Calculated properties

MnCo3 intermetallic in P63/mmc / MACE-MPA-0 (machine-learned potential) / V/N 11 Å³ per atom
Mg2La2Sb2N in I4/mmm / GGA-PBEsol / compression modulus 66 GPa
TaWMoCo5 intermetallic in Amm2 / PET-OMat-S (machine-learned potential) / V/N 13 Å³ per atom
Co4Pt5Ni in P2/m / GGA-PBEsol / length of lattice vector a 4.513 Å / length of lattice vector b 2.658 Å / lattice parameter c 10.82 Å / theoretical density 16.34 g/cm3 / average nearest-neighbor distance 2.596 Å / interaxial angle β in the conventional cell 96.19 degrees
CaCu4As2 (calcium copper arsenide) in R-3m, +2.4% shear strain between [11-20] and [1-100] / r²SCAN / average DOS within approximately ±0.2 eV of the Fermi level 0.184 states/eV per atom / energy relative to the unstrained structure 1.448 meV per atom / shear stress component 1.217 GPa
Ti2Si2MoC5 in P3m1 / GGA-PBEsol / V/N 12 Å³ per atom
HCl in Pnma, at 3 GPa / HSEsol / calculated E_gap 7.3 eV
Mg5ZnSe3Te3 in P3m1, +1.5% biaxial strain in the (11-20) plane, other dimensions held / r²SCAN / hole eff. mass (directional harmonic avg.) 0.402 mₑ / energy relative to the unstrained structure 3.956 meV per atom / mean in-plane stress (negative in compression) 1.449 GPa
CoNiCu3Al5 in P4mm / HSE / average DOS within approximately ±0.2 eV of the Fermi level 0.143 states/eV per atom / spin polarisation of the electronic states near the Fermi level 9.57 % / maximum atom-resolved spin moment 1.154 μ_B
TiO2(B) in C2/m, +0.5% uniaxial strain along [100] / GFN1-xTB (tight binding) / V/N 11 Å³ per atom [measured: unstrained TiO2 (P42/mnm): volume 10.39 Å³/atom (diffraction)]
C18H10Cl2N2O4 in P21/c, at 4.5 GPa / r2SCAN+D3(BJ) / softest optical mode frequency at q = 0 (negative if unstable) 55.83 1/cm
LaNi2C4 in I41/amd, on the lattice of LaNi2O4 / r²SCAN / average DOS within approximately ±0.4 eV of the Fermi level 0.220 states/eV per atom
MnFeCd intermetallic in Pnma / r²SCAN / average DOS within approximately ±0.4 eV of the Fermi level 0.573 states/eV per atom / spin polarisation of the electronic states near the Fermi level -47.51 % / arithmetic mean of the Voigt and Reuss shear moduli 38.22 GPa / Young's modulus (Voigt–Reuss–Hill average) 101.2 GPa / maximum atom-resolved spin moment 3.922 μ_B / VRH Poisson's ratio 0.324
PtCo2PdNi4 intermetallic in Pmmm / MACE-MPA-0 (machine-learned potential) / V/N 12 Å³ per atom
NbCoSn intermetallic in P-62m / PET-OMat-S (machine-learned potential) / E_f -0.1 eV per atom
K3In2Br5 (potassium indium bromide) in I4/mmm / HSE / calculated Eg^dir 2.436 eV
ScRh4Al3 intermetallic in Pmmm / PET-OMat-S (machine-learned potential) / softest optical mode frequency at q = 0 (negative if unstable) 105.7 1/cm
NpPd2Si2 (neptunium palladium silicide) in I4/mmm / r²SCAN / magnetization M 0.0 Bohr magnetons per atom
Pb4Fe3O8I in P4/mmm, at 3 GPa / SCAN / magnetization M 0.9 Bohr magnetons per atom
Nb4N5 (niobium nitride) in I4/m / r²SCAN / length of lattice vector a 6.878 Å / lattice parameter c 4.281 Å / theoretical density 7.243 g/cm3 / average nearest-neighbor distance 2.111 Å [measured: a = 6.853, c = 4.27 Å (powder)]
Nb5W4 intermetallic in I4/mmm, -0.5% biaxial strain in the (001) plane / r²SCAN / V/N 17 Å³ per atom
Cs3H2F in I4/mmm / r²SCAN / absorption edge at α = 10 μm⁻¹ 4.113 eV / optical reflectivity at a wavelength of 589 nm 7.326 % / refractive index n (λ = 589 nm) 1.742 / optical constant k at λ = 589 nm 0.000 / refractive index n (λ = 193 nm) 1.638 / optical constant k at λ = 193 nm 0.410
GaSBr in Amm2 / SCAN+rVV10 / hole eff. mass (directional harmonic avg.) 0.852 mₑ
La2Ir3GaSi4 (lanthanum iridium gallium silicide) in P-4m2, at 1.5 GPa / r²SCAN / V/N 18 Å³ per atom